Calculated properties

At the PBEsol level, InLiO in #65 (at a (110) biaxial strain of -0.8%, indices referred to the ordered structure's axes) shows a density of states N(E) averaged over approximately EF ± 0.4 eV of 0.158 states/eV per atom.

At the r²SCANh+D4 level, Ag4BrI3 in #156 shows a calculated maximum gap around the Fermi energy of 2.296 eV and a calculated E_LUMO − E_HOMO of 2.296 eV.

In the lab, NaBF4 (Cmcm) shows a density of 2.47 g/cm³ (orthorhombic, 293 K). At the r2SCAN level, ferruccite (NaBF4) shows a ρ of 2.662 g cm⁻³, a nearest-neighbor distance averaged over all atoms of 1.549 Å and a minimum distance between any two atoms of 1.405 Å.

At the PBE level, a substitutional zinc impurity at the cobalt site (4-fold site) in Co2AlO4 in #74 (1-in-8 replacement) shows an a of 5.737 Å, a lattice parameter b of 5.771 Å, a length of lattice vector c of 8.140 Å, an average nearest-neighbor distance at the 4-coordinate dopant site of 1.967 Å and a relative variation of the volume per atom of 0.370 %.

At the PBEsol level, BaSrTiO4 in #107 shows a polycrystalline shear modulus in the Voigt-Reuss-Hill approximation of 63.72 GPa, an E_Hill of 163.2 GPa, a second-order elastic constant C11 of 235.4 GPa, a second-order elastic constant C12 of 75.25 GPa and a second-order elastic constant C13 of 74.39 GPa.

At the HSE06@PBE level, a 2D sheet of Pb2SnO3 in #11 (number of layers: 2) shows a calculated Eg (direct) of 2.646 eV.

At the PBE level, Hf2Ti2CN (010) in #65 (11.4 Å thick film) shows an E_surf of 2.40 J/m2.

At the PET-OMat-S (machine-learned potential) level, Y2PtZn in #123 shows an E_form of -0.82 eV atom⁻¹.

According to MEAM (force field), FeCoMn2 in #216 has an average volume per atom of 11.7 Å³ per atom.

According to PBE0, Cd2In3GaS8 in #5 (remark: doubtful: it includes the strain energy of another functional's geometry) has a mixing energy relative to CdIn2S4 and CdGa2S4 in the Ama2 structure of 5.590 meV/atom.

According to AM05, PtAl in #123 has a density of states N(E) averaged over approximately EF ± 0.2 eV of 0.347 states/eV per atom and an average vF of 8.767 10⁵ m/s.

At the PBEsol level, O substituting for N (site 1 of 4) in Ge3Si3N8 in C2 (12.5% O) (remark: doubtful) shows a calculated maximum gap around the Fermi energy of 0.769 eV.

At the PBE0@PBE level, Sn substituting for Pb (site 1 of 4) in Pb3S2Se in P-3m1 (1 in 18) shows a calculated maximum gap around the Fermi energy of 1.045 eV and a calculated E_LUMO − E_HOMO of 1.045 eV.

At the TPSS level, CrFe4B2Si in #140 (remark: doubtful: it includes the strain energy of another functional's geometry) shows an E_form of -0.35 eV atom⁻¹.

At the PET-MAD-S 1.6 (machine-learned potential) level, a neutral boron vacancy (site 1 of 3) in ThTiB4 in #65 (24-atom supercell, elemental reference states) shows a defect formation enthalpy ΔHf of 2.88 eV.

According to rev-vdW-DF2, Ta2NbN3 in #174 has a density of states N(E) averaged over approximately EF ± 0.4 eV of 0.122 states/eV per atom.

At the PBEsol level, Nb5V2 in #12 shows an a of 9.342 Å, a lattice parameter b of 4.575 Å, a length of lattice vector c of 5.370 Å, a ρ of 8.254 g cm⁻³, a nearest-neighbor distance averaged over all atoms of 2.648 Å and a ∠(a, c) of the conventional cell of 96.83 degrees.

According to optB86b-vdW, Ge in P-3m1 has a calculated E_LUMO − E_HOMO of 0.000 eV.

As measured, bulk Sn3N4 (γ, spinel, Fd-3m) has a band gap of 1.55 eV. According to HSE06@PBE, the (0001) surface of beta-Sn3N4 in P63/m (5.2 Å film) has a calculated E_gap of 0.99 eV.

At the PBE level, a (10-10) film of ZnO (about 11 Å thick, with Cu for the outermost Zn) shows a work function φ of 5.96 eV.

According to PBE, Li2ScNbS4 in #10 has an a of 6.150 Å, a lattice parameter b of 3.501 Å, a length of lattice vector c of 6.306 Å, a ρ of 3.424 g cm⁻³, a nearest-neighbor distance averaged over all atoms of 2.551 Å and an average distance between Nb and its 6 nearest neighbours of 2.533 Å.

According to r2SCAN, Cu2TlTe2 (101) in #139 (7.8 Å thick film) has a work function φ of 5.22 eV.

Experiment gives LiAg2In (Fm-3m) a = 6.57 Å (290 K, X-ray powder diffraction). At the PBE level, Heusler LiAg2In in #225 shows an a of 6.636 Å, a ρ of 7.671 g cm⁻³, a nearest-neighbor distance averaged over all atoms of 2.873 Å and a minimum distance between any two atoms of 2.873 Å.

At the PBE level, a neutral silicon vacancy (site 1 of 3) in Ge2Si3C5 in #160 (cell size N_atoms = 40) shows a calculated E_LUMO − E_HOMO of 0.000 eV.

According to LDA, the (100) surface of MgPb in C2/m (16.4 Å film) has a work function φ of 3.91 eV.

According to PBE0@PBE, scheelite-type ZrGeO4 (001) (10.7 Å thick film) has a calculated E_gap of 6.33 eV.

At the rev-vdW-DF2 level, a 2D sheet of SnGeS2 in #26 (number of layers: 2) shows a direction-averaged hole mass mh (harmonic mean) of 0.391 mₑ.

According to PBEsol, the (100) surface of PtPdGeSi in Pmn21 (7.1 Å film) has an E_surf of 1.53 J/m2.

When TaS2 (P63/mmc) is measured, the work function is 5.6 eV. At the WC level, a 2D sheet of TaS2 in #166 (number of layers: 1) shows a work function φ of 5.11 eV.

At the PET-OMat-S (machine-learned potential) level, Pd3Ir2PtGe3 in Pm shows a polycrystalline shear modulus in the Voigt-Reuss-Hill approximation of 41.65 GPa, an E_Hill of 115.9 GPa, a max. Γ phonon freq. (computed cell) of 251.3 cm-1, a mixing energy relative to PdPtGe and PdIrGe in the Pm structure of -20.61 meV/atom, a polycrystalline Poisson's ratio ν (Hill average) of 0.391 and a longitudinal sound velocity vl (polycrystalline) of 4.180 km/s.

According to LDA, Sr2ZrRuO6 in #123 has a net magnetization of 0.04 μB/atom.

At the PBE+D3(BJ) level, the (110) surface of LaSb2 in Cmce (9.0 Å film) (remark: doubtful: it includes the strain energy of another functional's geometry) shows an E_surf of 1.11 J/m2.